First-principles data

[RPBE] Na2AgIn3 (space group Cm), (10-1) surface (remark: relaxed again to a volume 13% larger than its try's): adsorption energy of N by RPBE = 1.36 eV
[HSE06] RbGd2AgS4 (space group Cmcm): calculated least direct gap = 2.36 eV, calculated band gap with spin-orbit coupling = 2.24 eV
[r2SCAN] orthorhombic ZnSiAsP (013) (space group I212121, no. 24): surface energy = 0.94 J/m²
[r2SCAN] LuAg2Cd (space group Fm-3m), (110) surface: surface energy = 1.09 J/m²
[r2SCAN] Ca2Ta2O7 (space group P21): formation energy = -3.33 eV per atom
[r²SCAN+rVV10] tetragonal NaZn2GaSe4 (space group I-42m, no. 121): bulk modulus = 53 GPa
[DD-r²SCANH with spin-orbit coupling] monoclinic Ba2SiTe4 (space group P21/m, no. 11): excess of the least direct gap over the band gap by DD-r2SCANH = 0.05 eV
[r2SCAN] cubic Co2TiSi (space group Fm-3m, no. 225): surface energy of the lowest termination of the easiest face = 2.42 J/m², work function of the lowest termination of the easiest face = 4.37 eV
[r²SCAN+rVV10] rhombohedral K4HgAs2 (10-11) (space group R-3m, no. 166): surface energy = 0.26 J/m²
[HSE06] rhombohedral Y6UO12 (space group R-3, no. 148): calculated least direct gap = 3.80 eV, calculated band gap with spin-orbit coupling = 3.64 eV
[r2SCAN] orthorhombic CuHg2Te3 (100) (space group Imm2, no. 44): work function = 5.30 eV
[r2SCAN] tetragonal Sc4SbTe3 (space group I4/mmm, no. 139): formation energy = -1.25 eV per atom
[the study of a defect in HSE06 (with r²SCAN+rVV10's lattice and size correction)] N2S4O2 (space group P-1), F on O's site: defect's acceptor level by HSE06, above the valence-band top = 2.58 eV, defect's deepest level by HSE06, from the nearer band edge = 1.00 eV, dopant donor level below the conduction-band bottom, by HSE06 = 1.98 eV
[r2SCAN] orthorhombic MnRhGe (101) (space group Ima2, no. 46): surface energy = 1.45 J/m²
[r2SCAN] AuSi (space group Pnma): volume = 18.8 Å³ per atom
[DD-RSH-CAM with spin-orbit coupling] NiAs-type BaO (space group P63/mmc): calculated excess of the least direct gap over the band gap by DD-RSH-CAM = 0.00 eV
[r2SCAN] monoclinic HfTi5C6 (space group C2/m, no. 12): formation energy = -0.97 eV per atom
[r2SCAN] hexagonal Zr2Ga3C4 (space group P63/mmc, no. 194): volume = 12.4 Å³ per atom
[r2SCAN] tetragonal Ni6AlSi (space group P4/mmm, no. 123): density = 7.92 g/cm³, energy above competing phases = -1 meV/atom, cohesive energy = 4.95 eV/atom, states at Fermi level = 0.66 per eV per atom
[HSE06+D3] tetragonal Ag2HgGeTe4 (space group I-4, no. 82): calculated least direct gap = 0.69 eV, calculated band gap with spin-orbit coupling = 0.43 eV, density = 6.77 g/cm³, energy above competing phases = 27 meV/atom
[r2SCAN] orthorhombic LaBO3: volume = 12.4 Å³ per atom [observed: volume = 12.52 Å³/atom (diffraction)]
[r2SCAN] SrY (space group P-3m1): bulk modulus = 22 GPa
[r²SCAN+rVV10] orthorhombic Mg2ZnO3 (130) (space group Immm, no. 71): semilocal ionisation energy = 5.10 eV, semilocal electron affinity = 1.46 eV
[r2SCAN] Ta2Nb2C3 (space group R-3m), (10-17) surface: surface energy = 2.07 J/m²